First-principles data

## Cs2TlVSe4 (I-42m), at 2 gigapascals
GW (G0W0@r²SCAN) results
theoretical band-gap energy: 2.8 eV

## CsAuCdSe2 (Cmme), ε_biax = -1.5% in the (001) plane
r2SCAN meta-GGA results
largest Cd–ligand distance in the first coordination shell: 2.698 angstrom
εzz (z normal to the (001) plane): 1.603 %

## In3Ga2P5 (I-4m2)
GFN1-xTB (tight binding) results
elastic modulus C44: 39.59 GPa
ν_VRH: 0.312
Vickers hardness (empirical model): 4.675 GPa
longitudinal wave velocity of the polycrystalline aggregate: 5.113 km s⁻¹
speed of sound (shear waves, polycrystal): 2.675 km s⁻¹
Debye temperature (elastic): 306.7 K

## CoGe (cobalt monogermanide) (Pnma), -3% biaxial strain parallel to (010), zero out-of-plane strain
HSE06 hybrid DFT results
theoretical band-gap energy: 0.0 eV
lab value: unstrained CoGe (P213): band gap 0 eV (metallic, no gap)